Calculated properties

1. Ag$_2$HgSe$_4$Sn (space group Pmn2$_1$, no. 31), mercury antisite on the tin site, in the growth regime where the defect forms most readily: r2SCAN+rVV10 with HSE06 band edges formation energy with Fermi level at valence band top (charge +1) 1.32 eV, formation energy with Fermi level at valence band top (charge 0) 1.32 eV, formation energy with Fermi level at valence band top (charge -2) 2.04 eV
2. AlGeP (space group P3m1), O on P's site, site 1c at 2/3 1/3 0.41: HSE06 transition level above valence band (0/-1) 0.45 eV, transition level below conduction band (0/-1) 0.84 eV
3. AuFeSc$_2$ (space group P4/mmm, no. 123): r2SCAN mean spins by Hirshfeld partitioning (Fe) 2.02 μB
4. L21 Cu$_2$NiSn: MS2 formation energy 0.03 eV/atom; vs experiment: Cu2NiSn (alloy, Fm-3m): formation enthalpy = -0.1461 eV/atom (298 K, tin solution drop calorimetry)
5. P$_2$Se$_6$Sn$_2$ (space group P2$_1$/c, no. 14): r2SCAN + SOC (remark: The undoped crystal's own electrons and holes change the coefficient by 10 μV/K or more up to 10¹⁸ per cm³ at 900 K, and the second set's often at heavier doping and lower temperature too. Those values hang on the gap, and on giving electrons and holes the same relaxation time. r2SCAN usually makes a gap too narrow. HSE06 gives these bands a gap of 1.67 eV) undoped Seebeck coefficient (best conducting, 600 K) -710 μV/K, undoped Seebeck coefficient (second, 600 K) 335 μV/K, undoped Seebeck coefficient (second, 900 K) 50 μV/K, undoped Seebeck coefficient (third, 600 K) -415 μV/K
6. Al$_8$Co$_4$Sc (space group I4/mmm, no. 139): r2SCAN mean Bader basin volume (Sc) 11.3 Å³, mean Bader basin volume (Co) 22.3 Å³, mean Bader basin volume (Al) 9.6 Å³
7. Ba3Au2Zn3 (space group Cmcm), 197Au Mössbauer spectrum: r2SCAN quadrupole splitting (Au) 2.85 mm/s, field gradient Vzz (Au) 26.9 ×10²¹ V/m², field gradient's asymmetry (Au) 0.03
8. SmPtGe2 (space group Immm): r2SCAN field gradient Vzz (Pt) 7.61 ×10²¹ V/m², field gradient's asymmetry (Pt) 0.89